monoclinic ytterbium oxide (#12) by the Hubbard-I limit (on PBEsol, with multiplets scaled to measurement) => charge-transfer energy from the filled bands to the 4f shell 4.2 eV, valence of the lanthanide in the Hubbard-I limit 3